We ran r²SCAN on In₂SnS₄ (space group No. 63) (lattice fixed to that of Sc₂SnS₄) and found that its mean distance to the closest neighbouring atom is 2.615 Å and its average nearest-neighbor distance at the 6-coordinate In site is 2.625 Å. When triple perovskite Ba₃NiNb₂O₉ is calculated with CHGNet 0.3.0 (machine-learned potential), the frequency of the lowest Γ-point optical mode (negative values denote imaginary frequencies) is 74.65 cm-1. We ran PET-OMAD-S (machine-learned potential) on Ga7P2N4Sb (space group R3m) and found that its formation enthalpy is -0.2 eV/atom. We ran PET-MAD-S 1.6+D3(BJ) (machine-learned potential) on C₁₈H₁₀Cl₂O₂S₂ (space group No. 2) (at 2 GPa) and found that its volume is 10 Å^3/atom. When C18H10Cl2O2S2 (P-1) at ambient pressure is measured, the volume is 11.20 Å³/atom (130 K, diffraction). When Al₅InNP₃As₂ (space group No. 6) is calculated with PET-OMAD-S (machine-learned potential), the GH is 39.97 GPa, the Young's modulus E in the Hill approximation is 102.9 GPa, the Poisson's ratio from the Hill-averaged bulk and shear moduli is 0.287, the HV (empirical estimate) is 6.036 GPa, the isotropic aggregate VP is 6.184 km/s and the aggregate shear-wave velocity VS is 3.381 km/s. We ran evGW0@PBEsol on ordered K₂Na₀.₂₅Li₀.₇₅P (space group No. 44) and found that its calculated bandgap energy is 1.2 eV. We ran HSE on Ti₂ZnBr₄ (space group No. 12) and found that its calculated min. direct gap is 0.748 eV. We ran PBEsol+DMFT on V5MnCo4 (space group P4/mmm) and found that its long-time d-shell moment in the paramagnet (maximum over sites) is 0.831 μ_B, its largest instantaneous d-shell magnetic moment is 1.990 μ_B and its mass enhancement factor is 2.109. When wurtzite MgSe (-2.25% uniaxial deformation along [112̄0], cell otherwise fixed) is calculated with HSE, the mean distance to the closest neighbouring atom is 2.551 Å, the shortest Se–X distance (X in the first shell) is 2.551 Å and the longest center-to-vertex distance in the Se coordination polyhedron is 2.564 Å. When Fe₉Se₈ (space group No. 225) is calculated with r²SCAN (remark: doubtful), the magnetization M is 1.2 Bohr magnetons per atom. We ran r²SCAN on ordered Mg₀.₂₅Cd₀.₂₅Zn₀.₅Se (space group No. 119) and found that its calculated bandgap energy is 0.0 eV. When V4Pd5Pt3 (space group C2) (+3% biaxial strain in the (001) plane) is calculated with r²SCAN, the unit cell dimension a is 9.288 Å, the b lattice parameter is 8.578 Å, the c-axis length is 4.545 Å, the calculated density is 12.50 g cm⁻³, the mean distance to the closest neighbouring atom is 2.639 Å and the shortest V–X distance (X in the first shell) is 2.626 Å. When CrGaSe₃ (space group No. 11) (antiferromagnetic order between adjacent (010) planes) is calculated with r²SCAN+rVV10, the volume is 23 Å^3/atom. As measured, CrGaSe3 (Pnma) has a volume of 23.41 Å³/atom (diffraction). We ran BLYP on PdNiSn₄ (space group No. 123) (+1.5% axial strain in the [001] direction) and found that its D(E) averaged from about 0.2 eV below to about 0.2 eV above EF is 0.499 states/eV per atom, its strain-induced change in total energy is 1.356 meV/atom and its σ_uniaxial (tensile > 0) is 1.015 GPa. We ran AM05 on ZnN₆ (space group No. 5) (-3% biaxial strain parallel to (001)) (remark: doubtful) and found that its conduction-band effective mass is 1.50 m_0. When Ba₂IrCuO₆ (space group No. 225) is calculated with GGA-PBEsol, the calculated density is 7.993 g cm⁻³, the mean distance to the closest neighbouring atom is 2.130 Å and the unit cell dimension a is 8.044 Å. When LuMn2Sn2 (space group I4/mmm) (-4.5% biaxial strain in the (100) plane) is calculated with rev-vdW-DF2 (remark: not the ground state), the magnetization M is 0.0 Bohr magnetons per atom. We ran GGA-PBEsol on AlB2-type TiB₂ (space group No. 191) (+3.38% shear deformation between [11̄00] and [112̄0]) and found that its calculated bandgap energy is 0.0 eV. Experimentally, unstrained TiB2 (P6/mmm) has a band gap of 0 eV (a metal, no gap). We ran PET-OMat-S (machine-learned potential) on Ru₈Si (space group No. 139) (+1.2% axial strain in the [110] direction) and found that its volume is 14 Å^3/atom. We ran GGA-PBEsol on CaLaAuGa (space group No. 215) and found that its formation enthalpy is -0.6 eV/atom. We ran r²SCAN on La2NiSb (space group Pnma) (+1% uniaxial strain along [001]) and found that its volume is 28 Å^3/atom. We ran PET-MAD-S 1.6 (machine-learned potential) on LiLuCl₄ (space group No. 88) and found that its volume is 22 Å^3/atom. We ran TASK on InSe (space group Pnnm) and found that its median energy of optical transitions is 4.304 eV. We ran r²SCAN on InGa₄N₂As₃ (space group No. 160) and found that its unit cell dimension a is 3.748 Å, its c-axis length is 46.77 Å, its calculated density is 5.659 g cm⁻³ and its mean distance to the closest neighbouring atom is 2.221 Å. When LaNi₂In (space group No. 166) is calculated with MS-PBEl (remark: doubtful: it includes the strain energy of another functional's geometry), the formation enthalpy is -0.4 eV/atom. We ran GGA-PBEsol on CaNiF₅ (space group No. 71) (remark: doubtful: it relaxed to a cell whose proportions differ from the given one's by over 8%) and found that its formation enthalpy is -2.6 eV/atom. When CF5NS2 (space group P-1) is calculated with GLLB-SC, the calculated bandgap energy is 5.6 eV. We ran r²SCAN on R-Nb₂O₅ (space group No. 12) (-1.5% biaxial strain parallel to (100)) and found that its calculated min. direct gap is 3.237 eV. Experimentally, unstrained Nb2O5 (orthorhombic T-phase, Pbam) has a band gap of 3.42 eV (powder, UV-vis spectroscopy). We ran r²SCAN on Co₄Ga (space group No. 87) (remark: doubtful) and found that its formation enthalpy is -0.1 eV/atom. We ran r²SCAN on GaB₂NP₂ (space group No. 156) and found that its calculated density is 3.932 g cm⁻³, its mean distance to the closest neighbouring atom is 1.834 Å, its unit cell dimension a is 3.205 Å, its c-axis length is 7.940 Å and its mean distance between the P site and its first-shell neighbors is 1.971 Å. When Cd₃GeS₃Te (space group No. 38) (-3% biaxial strain parallel to (001)) is calculated with PET-OMAD-S (machine-learned potential), the volume is 25 Å^3/atom. We ran SevenNet-0 (machine-learned potential) on Ti₃NbMn₄ (space group No. 69) and found that its GH is 59.57 GPa, its Young's modulus E in the Hill approximation is 163.8 GPa, its Poisson's ratio from the Hill-averaged bulk and shear moduli is 0.374, its isotropic aggregate VP is 6.540 km/s, its aggregate shear-wave velocity VS is 2.930 km/s and its elastic Debye temperature θD is 411.8 K.